Simulation summary

matlockite-type SrBrF in P4/nmm / DFT-PBE / formation enthalpy: -3.1 eV per atom
PbCN2 (lead carbodiimide) in R3 / r2SCAN+rVV10 / formation enthalpy: 0.1 eV per atom
hematophanite (Pb4Fe3O8Cl) / r2SCAN+U / volume: 15 A^3/atom [experiment: Pb4Fe3O8Cl (P4mm): volume 14.70 Å³/atom (diffraction)]
Li3Y2Ni2Sb3 in Imm2, no spin / DFT-r2SCAN / crystallographic density Dx: 5.80 g cm⁻³ / E_coh: 3.74 eV per atom / D(EF): 0.02 per eV per atom
HgIn2SiTe4 in I-42m / r2SCAN+rVV10 / crystallographic density Dx: 6.58 g cm⁻³ / E_coh: 2.77 eV per atom / D(EF): 0.042 per eV per atom
CuMnO3 in P-1 / DFT-r2SCAN / maximum local magnetic moment: 2.43 Bohr magnetons / magnetic polarization J: 0.48 T / ferromagnetic stabilization energy relative to the lowest competing magnetic order: 15 meV per magnetic atom
YIrGa in P-62m, NSP calculation / DFT-r2SCAN / shear modulus μ: 40 GPa / elastic modulus: 108 GPa
MnNiP in P4/nmm / DFT-r2SCAN / formation enthalpy: -0.6 eV per atom
Pb in Im-3m / DFT-r2SCAN / total magnetic moment per atom: 0.0 μB per atom
CoF3 in Ibam / r2SCANh / maximum local magnetic moment: 3.11 Bohr magnetons / magnetic polarization J: 0.00 T / ferromagnetic stabilization energy relative to the lowest competing magnetic order: -189 meV per magnetic atom [experiment: CoF3 (rhombohedral VF3 type, R-3c): ordered moment 4.4 μB (for Co, neutron diffraction)]
Ag2SrSnTe4 in I222 / DFT-r2SCAN / formation enthalpy: -0.6 eV per atom
Ti3Fe3BeGe2 in P-62m / DFT-r2SCAN / maximum local magnetic moment: 2.24 Bohr magnetons / magnetic polarization J: 0.00 T / absolute value of the spin polarization at EF: 0.0 % / ferromagnetic stabilization energy relative to the lowest competing magnetic order: -5.8 meV per magnetic atom
TiKrCl3 in P63/mmc / DFT-r2SCAN / volume: 32 A^3/atom
LiCr5S8 in C2/m / DFT-r2SCAN / maximum local magnetic moment: 2.76 Bohr magnetons / magnetic polarization J: 0.00 T / ferromagnetic stabilization energy relative to the lowest competing magnetic order: -28 meV per magnetic atom
POF3 (phosphoryl trifluoride) in P-3m1 / DFT-PBE / crystallographic density Dx: 1.85 g cm⁻³ / E_coh: 4.48 eV per atom [experiment: POF3 (phase not stated): density 1.7 g/cm³ (at the melting point)]
GaOCl in Cmcm / DFT-HSE06 / calculated band gap Eg: 5.4 eV
Ca2MnTe3 in P-3m1 / DFT-r2SCAN / volume: 30 A^3/atom
BaBeSi2Te6 in P1 / DFT-HSE06 / calculated band gap Eg: 1.7 eV
MnRuF6 in R-3 / r2SCAN+U / formation enthalpy: -2.4 eV per atom
TlSn2IrS6 in C2/m / DFT-HSE06 / calculated band gap Eg: 1.9 eV
CaCd3O4 in Cmmm / DFT-r2SCAN / total magnetic moment per atom: 0.0 μB per atom
chalcopyrite ZnGeP2 in I-42d / evGW0 from r2SCAN / evGW0 direct band gap: 2.15 eV [experiment: smallest direct gap 2.34 eV (chalcopyrite, 298 K, at Gamma)]
AuAlO3 in C2/m / r2SCAN+rVV10 / bulk modulus B0: 74 GPa
Dy2ReOsB4 in Pmn21 / DFT-PBE (remark: 4f moments left out) / total magnetic moment per atom: 0.0 μB per atom